DFT results

Measurements on unstrained ScVO4 (I41/amd) find an optical gap of 3.49 eV (77 K, lowest band of the luminescence excitation spectrum). DD-r²SCANH gives scheelite-type scandium orthovanadate (I4_1/a, no. 88) (+1% equibiaxial strain in (001)) a calculated energy gap of 4.32 eV.
BLYP gives rock-salt tantalum(IV) carbide (Fm-3m, no. 225) a calculated energy gap of 0.00 eV.